Calculated properties

1. Be [P63/mmc], (11-20) surface, 10.2 Å film: GGA-PBEsol work function 4.07 eV; vs experiment: Be (P63/mmc): work function 4.98 eV (thermionic)
2. ZrO2 [Pca21], (100) surface, 10.6 Å film: GGA-PBE average nearest-neighbor distance ⟨dNN⟩ 2.018 Å, slab thickness between the outermost nuclei 10.24 Å, smallest interatomic separation 1.976 Å
3. baddeleyite TiO2(001) surface, 10.0 Å thick layer: GGA-PBE average nearest-neighbor distance ⟨dNN⟩ 1.842 Å, slab thickness between the outermost nuclei 9.490 Å, smallest interatomic separation 1.778 Å
4. VAu4(110) surface [I4/m], 13.6 Å thick layer: GGA-PBEsol DOS within ~0.2 eV of EF 0.986 states/eV per atom, near-EF spin polarization 54.97 %, largest local spin magnetic moment μ_spin 1.914 μB
5. CuAl6(100) surface [C2/m], 16.8 Å thick layer: MACE-MPA-0 (machine-learned potential) surface energy γ 0.81 J m-2
6. TiZrCN [R3m], neutral N-on-C antisite, supercell of 28 atoms: r²SCAN DOS within ~0.4 eV of EF 0.297 states/eV per atom
7. ferroelectric orthorhombic HfO2(100) surface, 5.2 Å thick layer: GGA-PBE (remark: doubtful: it includes the strain energy of another functional's geometry) surface energy γ 1.13 J m-2
8. SnGeBi4Te8 [C2/m]: GLLB-SC mh* (harmonic average over directions) 0.108 mₑ
9. PtSi2C2Sn(010) surface [Imm2], 8.1 Å thick layer: GGA-PBE average nearest-neighbor distance ⟨dNN⟩ 1.982 Å, slab thickness between the outermost nuclei 6.966 Å, smallest interatomic separation 1.769 Å
10. CsCl-type LaHg [Pm-3m], Na incorporated on the La sublattice, 1/16 substitution: rSCAN (remark: doubtful) DOS within ~0.4 eV of EF 1.006 states/eV per atom
11. Ge2STe [Cm], (010) surface, 17.9 Å film: GGA-PBEsol ionisation energy 4.68 eV
12. PdNiB [Pmn2_1]: GGA-PBE DOS within ~0.2 eV of EF 0.339 states/eV per atom
13. ordered In0.5Ga0.5Sb(11-20) surface [P3m1], 6.8 Å thick layer: GGA-PBE ionisation energy 4.89 eV
14. SnPt2Se6 [C2/m], Cl incorporated on the Se sublattice (next to 3 Pt), 1/18 substitution: PBE+D3(BJ) (remark: doubtful) DOS within ~0.4 eV of EF 0.188 states/eV per atom
15. Fe2Ni3(10-11) surface [R-3m], 8.5 Å thick layer: GGA-PBEsol surface energy γ 2.78 J m-2
16. 3R-MoSSe [R3m], sheet, 4 layers: HSE (remark: doubtful: the step to a band edge, which was taken from another method's bands, may not hold here) calculated electronic band gap 0.25 eV; vs experiment: MoSSe (P3m1): band gap 1.96 eV (film, 1 layer, 13 K, scanning tunnelling spectroscopy)